Al2S3 in C2/m by PBE -> V/N 19.2 Å³/atom
CrTe2 in Pa-3 by rev-vdW-DF2 -> mean density of states in a window of roughly ±0.4 eV centred on E_F 0.595 states/eV per atom, max. atomic spin moment m_s 2.659 Bohr magnetons, energy difference ΔE with respect to the octahedral 1T phase 52.05 meV atom⁻¹
Cl8 K6 Mn1 in Fm3̄m, cubic by PBE -> max. atomic spin moment m_s 4.369 Bohr magnetons
C3 Si7 in R3m, rhombohedral, +1.5% biaxial strain in the (0001) plane by PET-OMAD-S (machine-learned potential) -> V/N 13.7 Å³/atom
GeSi5C6 in P31m, +0.5% biaxial strain in the (10-10) plane by GFN1-xTB (tight binding) -> V/N 11.6 Å³/atom
beta-copper gallium oxide, -1.5% biaxial strain in the (100) plane, other dimensions held by HSE06 -> calculated minimum direct band gap 1.293 eV [observed: unstrained CuGaO2 (Pna21): band gap = 1.47 eV (powder, diffuse reflectance absorption edge)]
Ge1 Pb1 in P6₃mc, hexagonal by r²SCAN -> enthalpy of formation 0.25 eV per atom
ordered InP₀.₄As₀.₆ in Imm2, orthorhombic by r²SCAN -> calculated minimum direct band gap 0.418 eV [observed: InP0.4As0.6 (alloy, F-43m): band gap = 0.79 eV (film, 77 K, photoluminescence)]
Br3 Cl3 Cs2 Tl2 in Fmm2, orthorhombic by r²SCAN -> longest Cl–neighbour distance in the first coordination sphere 2.978 Å
Nb4 Si1 V1 in P4/mcc, tetragonal by r²SCAN (remark: doubtful: it includes the strain energy of another functional's geometry) -> enthalpy of formation -0.15 eV per atom
Mn2ZnTe3 in P-3m1, -0.5% uniaxial strain along [0001] by PBEsol -> length of lattice vector a 3.912 Å, lattice parameter c 9.891 Å, volumetric mass density 7.069 g/cm3, average nearest-neighbor distance ⟨d_NN⟩ 2.781 Å, distance from manganese to the closest atom in its first coordination shell 2.764 Å, longest Mn–neighbour distance in the first coordination sphere 2.770 Å
Pb6SSe3Te2 in Pm, +3% uniaxial strain along [001] by GFN1-xTB (tight binding) -> V/N 27.0 Å³/atom